Sc2GaAlO6 [#187]
functional: r²SCAN
electron effective mass: 0.58 m_e

NiPS3 [#12], (001) plane strained biaxially by +1.5%, remaining dimensions unchanged
functional: LDA+U
magnetic moment: 0.00 μB/atom

CoCu [#187]
functional: SevenNet-0 (machine-learned potential)
remark: without LO-TO splitting
highest zone-center phonon: 248 cm-1

GaSe, 2D sheet, uniaxial strain of +0.8% parallel to the shortest primitive vector
functional: GGA-PBEsol
remark: without LO-TO splitting
highest zone-center phonon: 311 cm-1

ScSbSe2Te [#160], +2.25% axial strain along [1-100] at fixed cross-section
functional: r²SCAN+rVV10
hole mass (harmonic mean over directions): 0.288 m_e
energy relative to the unstrained cell: 3.402 meV/atom
uniaxial stress, positive in tension: 1.780 GPa

Sc3Al2N5 [#12], (100) in-plane biaxial strain of +3%
functional: PET-OMAD-S (machine-learned potential)
volume: 10.6 Å³/atom

NbSSe, 2D sheet, under an in-plane biaxial strain of -0.75%
functional: PET-OMAD-S (machine-learned potential)
lowest optical phonon at the zone centre (negative if imaginary): 157.9 cm⁻¹

Na2Be2O3 [P21/c]
functional: CHGNet 0.3.0 (machine-learned potential)
lowest optical phonon at the zone centre (negative if imaginary): 115.7 cm⁻¹

ZrTi2VC4 [#47], (001) in-plane biaxial strain of -2.4%
functional: PET-MAD-S 1.6 (machine-learned potential)
volume: 10.3 Å³/atom

hcp Ag [P63/mmc], started as hcp
functional: GGA-PBE
volume: 17.9 Å³/atom
experimental value: volume = 17.81 Å³/atom (diffraction)

La3GdO6 [#156]
functional: MACE-MPA-0 (machine-learned potential)
volume: 16.0 Å³/atom

Ta3NbCN3 [#8]
functional: PET-OMAD-S (machine-learned potential)
volume: 13.1 Å³/atom